Calculated properties

InF, 2D slab by DFT-r2SCAN => electron affinity 2.95 eV
AgCd2AlO4 in P2/m, no. 10 by DFT-PBE (remark: doubtful) => density of states within about 0.2 eV of the Fermi level 0.040 states/eV per atom
Pd2Ni2GeSi3 in Pm, +1.5% biaxial strain in the (010) plane, other dimensions held by MACE-MPA-0 (machine-learned potential) => energy relative to the unstrained cell 6.505 meV/atom, mean in-plane stress, positive in tension 4.782 GPa
YSc4AlN6 in P4mm, no. 99, +2% biaxial strain parallel to (001) by DFT-PBEsol => strain normal to the (001) plane -1.271 %
LaLuO3 in P3m1, no. 156 by WC => calculated smallest direct gap 4.253 eV [experimental value: LaLuO3 (Pnma): optical gap = 5.6 eV (at an unstated temperature, on a single crystal)]
TaZr2NbSi4 in Pmmm, no. 47 by DFT-PBEsol => density 7.177 g/cm³, mean distance to the nearest neighbour 2.653 Å, lattice constant a 3.707 Å, lattice constant b 4.671 Å, lattice constant c 7.598 Å, mean distance from the Ta site to its 12 nearest neighbours 2.880 Å
TaBiP2O10 in Pm, no. 6, lattice parameters set to TaBiV2O10 values by DFT-r2SCAN (remark: doubtful) => density of states within about 0.4 eV of the Fermi level 0.322 states/eV per atom
LiMnPO4 in Fdd2, no. 43 by PW91 (remark: not the ground state) => largest spin moment on one atom 4.572 μB, energy relative to the Pnma structure 39.06 meV/atom [experimental value: LiMnPO4 (olivine, Pnma): ordered moment = 4.29 μB (for Mn)]
GeSi2C2Sn in Cm, no. 8, +1.5% biaxial strain parallel to (100) by DFT (LDA) => calculated band gap 0.00 eV
Au3In4Sn2 in P-3m1, no. 164 by DFT-PBEsol => volume 23.8 Å³ per atom
antiperovskite MgCo3C in Pm-3m by DFT-PBE => largest spin moment on one atom 0.401 μB, Drude plasma energy (mean over directions) 2.746 eV, resistivity times mean free path, ρλ (mean over directions) 16.32 10⁻¹⁶ Ω m²
MgSnO2, sheet by PBE+D3(BJ) (remark: doubtful) => electron affinity 1.25 eV
HgZrO2Se in P4/mmm, no. 123 by DFT-PBE => density of states within about 0.2 eV of the Fermi level 0.310 states/eV per atom
YVO3 in Pnma, no. 62 by DFT-PBE => calculated band gap 0.00 eV [experimental value: band gap = 1.5 eV (orthorhombic perovskite, G-type spin and C-type orbital order, single crystal, 10 K, reflectivity with Kramers-Kronig analysis)]
HfZr in P-3m1 by DFT-PBE => formation energy -0.02 eV per atom
K2OsCl5Br in I4mm, no. 107, +1.5% biaxial strain parallel to (001) by DFT-PBE => volume 28.9 Å³ per atom
MgCd2ZnSe4 in Amm2, no. 38, -3.6% strain along the [100] axis, no transverse cell relaxation by DFT-PBEsol (remark: doubtful) => static dielectric constant 9.6
ScBiTi2O6 in P4/mmm, no. 123 by DFT-PBE => density of states within about 0.2 eV of the Fermi level 0.763 states/eV per atom, spin polarisation near the Fermi level 22.87 %, largest spin moment on one atom 0.276 μB
Ge2MoCrTe6, sheet, +2% uniaxial strain in its plane, at right angles to a shortest lattice vector by DFT-PBE => net magnetic moment 0.60 μB per atom
PVO3 in P4mm, no. 99, 5 GPa by DFT-PBEsol => lattice constant a 3.730 Å, density 3.891 g/cm³, mean distance to the nearest neighbour 1.838 Å, mean distance from the V site to its 5 nearest neighbours 1.890 Å
NiPS3, 2D slab by WC (remark: not the ground state) => largest spin moment on one atom 1.103 μB
MoGeSi in Cmcm, no. 63, -1% biaxial strain parallel to (010) by DFT-PBE => longest distance from Mo to its first shell of neighbours 2.766 Å, strain normal to the (010) plane 0.451 %
Sn2Si in P3m1, no. 156 by DFT-PBE (remark: doubtful) => shear modulus (Hill average) 15.50 GPa, Young's modulus (Hill average) 41.88 GPa, elastic constant C11 68.24 GPa, elastic constant C12 49.01 GPa, elastic constant C13 21.85 GPa, elastic constant C33 98.76 GPa
CaSb2O6 in P-31m, no. 162, lattice parameters set to PbSb2O6 values by DFT-PBEsol => static dielectric constant 12.3
NaAlTe2 in I4/mcm, no. 140, +3% strain applied along the [100] axis by SCAN => calculated band gap 1.77 eV
FeRh4Ge3 in Pbam by DFT-PBE => volume 14.2 Å³ per atom
NiCu in Pm-3m, no. 221 by DFT-PBE (remark: doubtful: it includes the strain energy of another functional's geometry) => energy relative to the P-6m2 structure 47.57 meV/atom
MnO2 in Pnnm, no. 58, +1% strain applied along the [001] axis by DFT-PBEsol => longest distance from O to its first shell of neighbours 1.876 Å, mean transverse strain -0.331 %
Mn3CoPdNi in P4mm, no. 99 by PET-OMat-S (machine-learned potential) (remark: without LO-TO splitting) => highest zone-center phonon frequency 269 cm⁻¹
HfTiO4 in C2/m by DFT-PBE => formation energy -3.28 eV per atom [experimental value: HfTiO4 (orthorhombic alpha-PbO2 type, disordered, Pbcn): formation enthalpy = -2034 kJ/mol, or -3.513 eV/atom (powder, 298 K, oxide-melt solution calorimetry with tabulated oxide enthalpies)]
TiTa in Cmmm, -1.6% uniaxial strain along [100] by PET-OMAD-S (machine-learned potential) => energy relative to the unstrained cell 0.500 meV/atom, uniaxial stress, positive in tension -0.552 GPa
GaAl3B2P6 in Cm, no. 8 by PET-MAD-S 1.6 (machine-learned potential) => lowest optical phonon at the zone centre (negative if imaginary) 106.9 cm⁻¹